{"compound": "interface between Ag3Ga and a-Al2O3", "method": "r²SCAN", "remark": "a learned potential made the glass", "work function of the parted electrode [eV]": 4.12, "unrelaxed work of separation [J/m²]": 0.649}
{"compound": "wurtzite CdTe", "space_group": "P6_3mc", "method": "r2SCAN+rVV10", "volume [Å³/atom]": 34.7, "experiment": "CdTe (F-43m): volume = 34.01 Å³/atom (diffraction)"}
{"compound": "YPO4(100)/BeS(111)B", "method": "r2SCAN+rVV10 with HSE06 band edges", "valence offset (film less substrate) [eV]": -3.28, "conduction offset (film less substrate) [eV]": 0.512}
{"compound": "I-4 Ni3P(110) on P-3m1 Ag2BaS2(0001)", "method": "r2SCAN+rVV10 with HSE06 band edges", "remark": "this method failed a lab check: a barrier's change between two metals on one substrate", "electron barrier [eV]": 0.733, "hole barrier [eV]": 1.25}
{"compound": "NaCl(001)/Tl(0001) interface", "method": "r2SCAN+rVV10", "remark": "this method failed a lab check: a work of adhesion's change between two substrates", "work of separation [J/m²]": 0.250, "work of adhesion (at most twice the metal's surface energy) [J/m²]": 0.252, "contact angle [degrees]": 118}
{"compound": "MgGeN2(100) covered by Hf(10-10)", "method": "r2SCAN+rVV10 with HSE06 band edges", "remark": "this method failed a lab check: a barrier's change between two metals on one substrate", "electron barrier [eV]": 1.51, "hole barrier [eV]": 2.65}
{"compound": "InSe/Cu2WS4 van der Waals heterostructure", "method": "HSE06 with r2SCAN's spin-orbit shift", "calculated lower sheet's gap [eV]": 2.48, "calculated upper sheet's gap [eV]": 2.39}
{"compound": "GaP(110)/LiZnP(110)", "method": "r2SCAN+rVV10 with HSE06 band edges", "valence offset (film less substrate) [eV]": -0.444, "conduction offset (film less substrate) [eV]": -0.0837}